Computed values

| Crystal | Space group | System | Functional | Remark | Result | expt. |
|---|---|---|---|---|---|---|
| B2 AlIr | - | - | r²SCAN | - | a-axis length 2.993 Å; density 13.58 g/cm3; average nearest-neighbor distance ⟨d_NN⟩ 2.592 Å | a = 2.985 Å (B2), density 13.709 g/cm³ (X-ray) |
| As7Ga6In | R3 | - | PBEsol | doubtful: the gap is so narrow that the bands may be inverted | conduction-band effective mass 0.02 m0 | - |
| Cd5STe4 | R-3m | - | TASK | - | electronic DOS in a window of about ±0.2 eV centered on the Fermi energy 0.194 states/eV per atom | - |
| Sc2S2Se | R3m | - | r²SCAN+D3(BJ) | without LO-TO splitting | highest optical phonon frequency at Γ 352 1/cm | - |
| In3S4 | Cmmm | - | LDA | - | formation energy -0.76 eV per atom | - |
| Pd3SSeTl2 | R3m | - | BEEF-vdW | - | formation energy -0.34 eV per atom | - |
| CuFSeSr | P4/nmm | - | HSE06 | - | calculated band gap E_g 2.43 eV | CuFSeSr (P4/nmm): band gap 2.8 eV (film, UV-vis-NIR optical transmission) |
| Au4In3Sb3 | P3m1 | +1% biaxial strain in the (0001) plane | r²SCAN | - | electronic DOS in a window of about ±0.2 eV centered on the Fermi energy 0.348 states/eV per atom; E_strained − E_unstrained 1.288 meV atom⁻¹; mean in-plane stress (negative in compression) 0.950 GPa | - |
| Al2Co3Pt | Cm | - | PET-OMat-S (machine-learned potential) | - | volume per atom 12.6 Å³ per atom | - |
| Zr3TaNb8 | R3m | +1% biaxial strain in the (10-10) plane | r²SCAN | - | a-axis length 5.463 Å; c-axis lattice parameter 27.32 Å; density 8.355 g/cm3; average nearest-neighbor distance ⟨d_NN⟩ 2.879 Å; d_min(Zr–first shell) 3.180 Å; longest Zr–X distance (X = first-shell neighbor) 3.455 Å | - |
| CdHg4SeTe4 | Imm2 | - | SevenNet-l3i5 (machine-learned potential) | - | G_VRH 12.02 GPa; polycrystalline Young's modulus (Hill) 32.32 GPa; Poisson's ratio ν_H in the Hill approximation 0.345; aggregate compressional wave velocity V_P 2.686 km/s; speed of sound (shear waves, polycrystal) 1.308 km/s; elastic Debye temperature θ_D 133.0 K | - |
| WMnFeZn | F-43m | on the lattice of WMnFeAl | PBEsol | - | calculated band gap E_g 0.00 eV | - |
| Pt4Si3Sr2 | I-4m2 | - | r²SCAN-L | doubtful: the k-mesh, or the interpolation on it, may be too coarse | optical reflectance for 589 nm light 50.38 %; refractive index at a wavelength of 589 nm 2.478; optical extinction coefficient at a wavelength of 589 nm 2.807 | - |
| InPd3Zn2 | P4/mmm | -3.6% uniaxial strain along [100] | HSE06 | - | calculated band gap E_g 0.00 eV | - |
| Eu4In3Mg | R-3m | - | HSE06 | - | electronic DOS in a window of about ±0.2 eV centered on the Fermi energy 0.534 states/eV per atom; degree of spin polarisation around E_F -9.47 %; max. atomic spin moment m_s 7.017 Bohr magnetons | - |
| Cs2YbBrCl3 | Cmcm | - | r²SCAN | - | conduction-band effective mass 0.40 m0 | - |
| Al6Te2Se3S | P3m1 | +2% biaxial strain in the (0001) plane, other dimensions held | PBEsol+D3 | - | calculated band gap E_g 1.05 eV | - |
| ordered Zr0.5Ti2.5S4 | Cmmm | +3% uniaxial strain along [001] | BEEF-vdW | - | electronic DOS in a window of about ±0.4 eV centered on the Fermi energy 0.801 states/eV per atom | - |
| IrO8SbTl2 | Cmmm | - | PBEsol | doubtful | volume per atom 13.1 Å³ per atom | - |
| Cu5Al3 | P3m1 | - | EAM (force field) | - | lowest ω_opt(Γ) (< 0 if imaginary) 33.42 1/cm | - |
| Cu2EuNi | R3m | - | PET-OMat-S (machine-learned potential) | - | K_0 64 GPa | - |
| As2Ge3Sb | C2/m | +1.5% biaxial strain in the (001) plane | HSEsol | - | calculated band gap E_g 0.62 eV | - |
| 3R-S2Ta | - | +0.5% biaxial strain in the (0001) plane | BEEF-vdW | - | calculated band gap E_g 0.00 eV | - |
| Co3Sn4 | C2/m | spins alternating (010) planes | PBEsol | - | electronic DOS in a window of about ±0.4 eV centered on the Fermi energy 0.994 states/eV per atom; max. atomic spin moment m_s 0.000 Bohr magnetons; total energy with respect to the ferromagnetically initialised solution 1.95 meV per Co atom | - |